DFT results

In the lab, HgO (Pnma) shows a volume of 16.07 Å³/atom (diffraction). Calculations on orthorhombic HgO with LDA yield a cell volume per atom of 14.3 Å^3/atom.
With AM05, we obtain for Pt$_2$AgZn (space group P4/mmm, no. 123) (at 6 GPa) a cell volume per atom of 14.4 Å^3/atom.
In the lab, CuGaO2 (R-3m) shows a volume of 11.32 Å³/atom (diffraction). With BEEF-vdW, we obtain for delafossite CuGaO$_2$ a cell volume per atom of 11.6 Å^3/atom.
In the lab, unstrained AgAlO2 (P63/mmc) shows a volume of 11.09 Å³/atom (diffraction). Calculations on 2H-AgAlO$_2$ (-1% biaxial strain in the (0001) plane) with PET-OMAD-S (machine-learned potential) yield a cell volume per atom of 10.8 Å^3/atom.
Calculations on Au$_2$HgSnSeTe$_3$ (space group Cm, no. 8) with vdW-DF3-opt2 (remark: doubtful: the cells may differ in a second way, such as a distortion that only some of them made, so their differences needn't come from the stated change) yield a cell volume per atom of 31.5 Å^3/atom.
Calculations on Nb$_2$CuAl$_3$ (space group R$\bar{3}$m, no. 166) with PBEsol yield a cell volume per atom of 14.9 Å^3/atom.
With r2SCAN, we obtain for AuAg$_2$ (space group C2/m, no. 12) (-1.5% biaxial strain in the (001) plane) a cell volume per atom of 17.2 Å^3/atom.
Calculations on ScInN2 (space group R-3m) (at 2 GPa) with LDA yield a cell volume per atom of 11.5 Å^3/atom.
With rev-vdW-DF2, we obtain for Hf2WPd (space group P4/mmm) a cell volume per atom of 18.1 Å^3/atom.
With HSE06, we obtain for Ti$_2$AlN (space group R3m, no. 160) a cell volume per atom of 12.9 Å^3/atom.
With HSE06, we obtain for VIrMn (space group P6$_3$/mmc, no. 194) a cell volume per atom of 12.4 Å^3/atom.
Measurements on unstrained Nb3Au2 (I4/mmm) find a volume of 17.34 Å³/atom (diffraction). Calculations on Nb$_3$Au$_2$ (space group I4/mmm, no. 139) (-1.2% biaxial strain in the (001) plane) with mBEEF yield a cell volume per atom of 17.0 Å^3/atom.
Calculations on V$_5$Os (space group Cmmm, no. 65) with PBEsol yield a cell volume per atom of 13.0 Å^3/atom.
With r2SCAN, we obtain for CuHg$_2$TlTe$_4$ (space group Cm, no. 8) a cell volume per atom of 33.4 Å^3/atom.
Calculations on K$_2$NaAuO (space group P4/mmm, no. 123) with LDA yield a cell volume per atom of 23.2 Å^3/atom.
In experiments on NbO2 (I41/a), the volume is 11.68 Å³/atom (diffraction). Calculations on NbO2 (space group P63/mmc) with rVV10 yield a cell volume per atom of 12.6 Å^3/atom.
When KPO3 (Pnma) is measured, the volume is 17.11 Å³/atom (diffraction). With SevenNet-0 (machine-learned potential), we obtain for KPO$_3$ (space group R3m, no. 160) a cell volume per atom of 18.6 Å^3/atom.
Calculations on LaAuInGa2 (space group Imm2) with MS0 yield a cell volume per atom of 21.8 Å^3/atom.
Calculations on ordered Cr$_3$Al$_{0.5}$Ga$_{0.5}$N (space group Fm$\bar{3}$m, no. 225) with optB88-vdW yield a cell volume per atom of 11.1 Å^3/atom.
Calculations on CoBi$_2$O$_6$ (space group P$\bar{3}$1m, no. 162) (+1.6% uniaxial strain along [0001]) with r²SCAN+rVV10 yield a cell volume per atom of 12.5 Å^3/atom.
Experimentally, unstrained CuAlO2 (R-3m) has a volume of 10.04 Å³/atom (diffraction). Calculations on delafossite CuAlO$_2$ (space group R$\bar{3}$m, no. 166) (-0.8% uniaxial strain along [11-20]) with AM05 yield a cell volume per atom of 9.9 Å^3/atom.
Calculations on Cs2HgTe (space group Fm-3m) with PBEsol yield a cell volume per atom of 42.2 Å^3/atom.
Calculations on CuCoZnGa (space group F$\bar{4}$3m, no. 216) with r2SCAN yield a cell volume per atom of 12.4 Å^3/atom.
Calculations on ZrTiAg (space group I4mm, no. 107) (+1% uniaxial strain along [100]) with PET-OMat-S (machine-learned potential) yield a cell volume per atom of 19.5 Å^3/atom.
When Zr3O (R-3c) is measured, the volume is 17.83 Å³/atom (diffraction). With MS0, we obtain for Zr$_3$O (space group R$\bar{3}$c, no. 167) a cell volume per atom of 18.0 Å^3/atom.
With LAK, we obtain for AlB2N3 (space group Imm2) (-0.5% uniaxial strain along [010]) a cell volume per atom of 7.3 Å^3/atom.
With PBEsol, we obtain for LaYO$_3$ (space group P$\bar{6}$m2, no. 187) a cell volume per atom of 20.2 Å^3/atom.
Calculations on BeCdZn$_2$Te$_4$ (space group Cm, no. 8) with PET-MAD-S 1.6 (machine-learned potential) yield a cell volume per atom of 28.5 Å^3/atom.
With r2SCAN, we obtain for AgZr2Au3 (space group P4/mmm) a cell volume per atom of 19.0 Å^3/atom.
Calculations on ordered Sr$_{1.5}$Ca$_{0.5}$Ga (space group P4/mmm, no. 123) with LDA yield a cell volume per atom of 32.0 Å^3/atom.
With MACE-MPA-0 (machine-learned potential), we obtain for LiLaSTe (space group P3m1, no. 156) a cell volume per atom of 30.1 Å^3/atom.
With BEEF-vdW, we obtain for TaMn$_4$Ru (space group F$\bar{4}$3m, no. 216) a cell volume per atom of 12.5 Å^3/atom.